compound  space group  case  functional  remark  calculated band-gap energy [eV]  experimental value
RuNbO4  I41md  (110) surface, 4.8 Å film  PBEsol  doubtful: the gap is so narrow that the bands may be crossed or inverted  0.02  -
(110) Au2Cs3Br surface  P4/mmm, No. 123  d_slab = 8.9 Å  HSE06  -  2.38  -
Pb4SnSe4Te  R-3m  (11-20) surface, 6.5 Å film  HSE06  -  0.21  bulk Pb4SnSe4Te (alloy, Fm-3m): band gap 0.14 eV (300 K, handbook value)
RbGeSbBr6  P312  (11-20) surface, 10.8 Å film  PBEsol  -  2.25  -
(100) BiSn2Au3 surface  P21/m, No. 11  d_slab = 14.4 Å  TM  -  0.00  -
ZrZn3  P63/mmc  (0001) surface, 8.6 Å film  HSE06  -  0.00  -
Fe3TiTa2As3  Amm2, No. 38  -  r2SCAN  doubtful: it relaxed to a cell whose proportions differ from the given one's by over 8%  0.00  -
NiC2N2Se2  C2/m, No. 12  -  HSE06  -  2.23  -
(010) Au5Ta surface  Amm2, No. 38  d_slab = 5.6 Å  HSEsol  -  0.00  -
SrPdSb  P-6m2  (11-20) surface, 6.8 Å film  PBEsol+DMFT  -  0.00  -
TlAuBr4  C2/m, No. 12  -  HISS+SOC  -  1.86  -
Rb2LiVS4  Fddd  -  HISS  -  3.10  -